First-principles data

A free-standing 2D crystal of TaZrTiS6 was studied in PBE+rVV10L, where its workfunction equals 5.4 eV. Within MACE-MPA-0 (machine-learned potential), Ba2NbTaO6 in P4/mmm is found to have a cell volume per atom of 14 Å³ per atom. Al2TaNbO8 in Cm was studied in MACE-MPA-0+D3(BJ) (machine-learned potential), where its cell volume per atom equals 12 Å³ per atom. Within SevenNet-l3i5 (machine-learned potential), Mg3Zn2O5 in R-3m is found to have a wavenumber of the lowest-lying optical phonon at the Brillouin zone centre (negative if imaginary) of 85.43 cm⁻¹. Within MS2, a sheet of MoTe2 (-1% biaxial strain in its plane) is found to have an electron effective mass of 0.52 m_e. VS2 in P-3m1 (+3.6% equibiaxial strain in (0001)) was studied in PBE+D3(BJ) (remark: without LO-TO splitting), where its maximum zone-center phonon frequency (no LO-TO splitting) equals 404 cm⁻¹. In experiments on unstrained VS2 (P-3m1), the highest zone-centre phonon is 390 cm⁻¹ (powder, 5 K, far-infrared absorption in a CsI pellet). Within PBE, ZnPbSeTe in P3m1 (lattice parameters set to ZnHgSeTe values) is found to have a mean nearest-neighbour distance of 2.660 Å and a mean distance d_avg of the 4 nearest atoms from the Pb site of 2.968 Å. Within MACE-MPA-0 (machine-learned potential), Mg2SSe in P4/mmm (uniaxially strained by -1.5% along [110]) is found to have a strain energy per atom of 1.535 meV atom⁻¹ and an applied uniaxial stress (σ > 0 for tension) of -1.739 GPa.